First-principles data

* CoMnY [Imma]: DFT-PBEsol total magnetic moment per atom 0.8 μ_B/atom
* MnNiSTe [P3m1]: AM05 total magnetic moment per atom 0.8 μ_B/atom
* NiCoFe2B4 [Pmm2], 1 + 1 superlattice: PW91 total magnetic moment per atom 0.2 μ_B/atom
* CoPd [P-6m2], 1 + 1 superlattice: DFT-r2SCAN total magnetic moment per atom 1.2 μ_B/atom; vs experiment: CoPd (phase not stated): saturation moment per atom 1.16 μB
* Bi2MnTe4, sheet, two layers, parallel, Te over Bi: vdW-DF-cx total magnetic moment per atom 0.7 μ_B/atom
* CoFeB2 [Pmn21]: AM05 total magnetic moment per atom 0.3 μ_B/atom
* NiCoLaGe2 [P4/nmm], 1 + 1 superlattice: DFT-r2SCAN (remark: doubtful) total magnetic moment per atom 0.2 μ_B/atom
* BaSrTiRuO6 [P4mm], 1 + 1 superlattice: DFT-PBE (remark: doubtful: the k-mesh, or the interpolation on it, may be too coarse) total magnetic moment per atom 0.0 μ_B/atom
* VWFe4Al2 [P4/mmm], 1 + 1 superlattice: DFT-PBEsol total magnetic moment per atom 0.1 μ_B/atom
* Ni2PtPdFe4 [P4/mmm], 1 + 1 superlattice: LAK total magnetic moment per atom 1.8 μ_B/atom
* VAsBr, sheet, two layers, parallel, As over a hollow: DFT (LDA) total magnetic moment per atom 0.1 μ_B/atom
* Ce2TeI2, sheet, two layers, parallel, I over Ce: DFT-PBEsol total magnetic moment per atom 0.5 μ_B/atom
* NiFe2B3 [Cmcm]: DFT-PBE total magnetic moment per atom 0.2 μ_B/atom
* FeCoPdNi [Pmmm]: DFT-PBEsol total magnetic moment per atom 1.4 μ_B/atom; vs experiment: Fe0.25Co0.25Ni0.25Pd0.25 (alloy, Fm-3m): saturation moment per atom 1.478 μB (magnetization isotherm at 50 K)
* CoI2, sheet: DFT-r2SCAN total magnetic moment per atom 1.0 μ_B/atom
* Ta2MoCo [Fm-3m]: DFT (LDA) total magnetic moment per atom 0.2 μ_B/atom
* Ni2Pt2Fe3Mn [Amm2]: DFT-PBE total magnetic moment per atom 1.7 μ_B/atom
* VSSe, sheet, two layers, turned 180°, Se over Se: DFT (LDA) total magnetic moment per atom 0.1 μ_B/atom
* FeMnS2O8 [Amm2], 2 + 2 superlattice: DFT-PBE total magnetic moment per atom 0.8 μ_B/atom
* Ni4PtPdFe2 [Pmm2], 1 + 1 superlattice: DFT (LDA) total magnetic moment per atom 1.2 μ_B/atom
* MnFeW2Si4 [Pmm2], 1 + 1 superlattice: r²SCAN+rVV10 total magnetic moment per atom 0.4 μ_B/atom
* Ni3Pt3Mn2 [Pmmm]: DFT-PBE total magnetic moment per atom 1.1 μ_B/atom
* siderite (FeCO3) [R-3c]: WC total magnetic moment per atom 0.8 μ_B/atom
* ZrAlFe4 [F-43m], 1 + 1 superlattice: SCAN total magnetic moment per atom 1.2 μ_B/atom
* InMnO3 [P63/mmc]: PW91 (remark: not the ground state) total magnetic moment per atom 0.8 μ_B/atom
* WFeSi2 [Amm2]: RPBE total magnetic moment per atom 0.2 μ_B/atom
* Al2CuCo [P4/mmm]: DFT-PBEsol total magnetic moment per atom 0.1 μ_B/atom
* Al2Mn2SiGe [P4/nmm], 2 + 2 superlattice: DFT-PBEsol total magnetic moment per atom 0.6 μ_B/atom
* Al2Co4TiTa [P4/mmm], 1 + 1 superlattice: revPBE (remark: doubtful) total magnetic moment per atom 0.1 μ_B/atom
* NiBr2, sheet, two layers, parallel, Br over a deeper Br: DFT (LDA) total magnetic moment per atom 0.7 μ_B/atom
* Co2NiPtCu4 [P4mm], 1 + 1 superlattice: RPBE total magnetic moment per atom 0.5 μ_B/atom
* B2 FeCr, 1 + 1 superlattice: DFT-PBEsol total magnetic moment per atom 0.9 μ_B/atom; vs experiment: Fe0.5Cr0.5 (alloy, Im-3m): saturation moment per atom 0.93 μB (saturation magnetisation at 0 K)